Computed values

CdZnS2, (11-20) film, about 8 Å thick (on the ordered crystal's own axes), with Se for the outermost S / HSE06@PBE / calculated smallest direct gap 3.132 eV
Pt2Mo-type VNi$_2$ [Immm, orthorhombic] / MEAM (force field) (remark: doubtful: it relaxed to a cell whose proportions differ from the given one's by over 8%) / volume 12.1 Å³/atom [expt.: volume 11.57 Å³/atom (diffraction)]
ordered WS$_{0.5}$Se$_{1.5}$ [P$\bar{3}$m1, trigonal] / rev-vdW-DF2 / calculated widest gap near the Fermi level 0.731 eV / calculated gap between filled and empty levels 0.731 eV
TaNb2N3 [Cm], (010) surface, 8.8 Å film / DFT (PBEsol) / mean distance to the nearest neighbour 2.138 Å / distance between the film's outermost nuclei 7.186 Å / shortest distance between two atoms 2.026 Å
SnPtS$_4$, isolated sheet / HSE06 hybrid DFT / ionization potential 6.79 eV
NbNBr [P3m1, trigonal], isolated sheet, 3 layers / DFT (PBEsol) / calculated band gap 0.00 eV
NbReSi [P-62m], (10-10) surface, 5.9 Å film / r2SCAN meta-GGA / work function 4.48 eV
Be4NiSi [F-43m], neutral Be-on-Ni antisite, 24-atom cell / DFT (PBE) / density of states within about 0.4 eV of the Fermi level 0.233 states/eV per atom
hexagonal GdCl$_3$, substitutional strontium on the gadolinium site, 16.7% Sr / DFT-LDA (remark: doubtful) / net spin moment of the cell 34.46 μB / largest spin moment on one atom 6.930 μB
Co2GeSi [P21], (001) surface, 4.5 Å film / SevenNet-0 (machine-learned potential) / surface energy 1.50 J/m2
TaWMo [I4mm, tetragonal], substitutional niobium on the tantalum site, 1 in 9 / DFT-LDA / density of states within about 0.4 eV of the Fermi level 0.471 states/eV per atom
10H-PbI$_2$, isolated sheet, 2 layers / PBE0@PBE / calculated smallest direct gap 3.851 eV [expt.: PbI2 (R-3m): band gap 2.98 eV (film, 1 layer, scanning tunnelling spectroscopy)]
Al$_2$Se$_3$ (010) [Cc, monoclinic], 6.7 Å film / DFT (PBEsol) / surface energy 0.05 J/m2
ordered Si$_{3.5}$Ge$_{1.5}$C$_2$ [Imm2, orthorhombic] / DFT (PBEsol) / lattice constant a 3.187 Å / lattice constant b 25.10 Å / lattice constant c 4.824 Å
CuAl$_3$ [P4/mmm, tetragonal] / DFT (PBEsol) / lattice constant a 2.773 Å / lattice constant c 7.607 Å / density 4.101 g/cm³ / mean distance to the nearest neighbour 2.636 Å / shortest distance between two atoms 2.590 Å
Ge$_2$Sb$_2$Te$_5$ (010) [Cm, monoclinic], 6.0 Å film / DFT (PBEsol) / electron affinity 3.89 eV
ordered Ge$_{0.25}$Si$_{0.75}$O$_2$ [C2, monoclinic] / r2SCAN meta-GGA / hole mass (harmonic mean over directions) 2.404 m_e
CoNi2Si6 [P-3m1] / DFT (PBEsol) / density of states within about 0.2 eV of the Fermi level 0.177 states/eV per atom
ordered Sc$_{0.5}$Ga$_{0.25}$Al$_{0.25}$N (110) [P4/mmm, tetragonal], 4.3 Å film / DFT (PBE) (remark: doubtful: it includes the strain energy of another functional's geometry) / surface energy 0.89 J/m2
ordered Sn$_{0.75}$Si$_{0.25}$ [P$\bar{4}$m2, tetragonal], neutral silicon on the tin site (next to 4 Sn), 32-atom cell, Sn-rich / DFT (PBE) (remark: doubtful) / formation energy -0.18 eV
ordered In$_{0.5}$Ga$_{0.5}$As$_{0.25}$P$_{0.25}$Sb$_{0.5}$ [Cm, monoclinic] / DFT (PBEsol) / volume 27.6 Å³/atom
Ba$_2$TiMnSb$_4$ (100) [I$\bar{4}$m2, tetragonal], 11.1 Å film / PET-OMat-S (machine-learned potential) / surface energy 0.61 J/m2
Co$_2$B (101) [I4/mcm, tetragonal], 7.9 Å film / SevenNet-l3i5 (machine-learned potential) / surface energy 2.53 J/m2
AlBN$_2$ [Cm, monoclinic] / DFT (PBEsol) / mean distance from B to its 4 nearest neighbours 1.651 Å / mean distance from Al to its 4 nearest neighbours 1.838 Å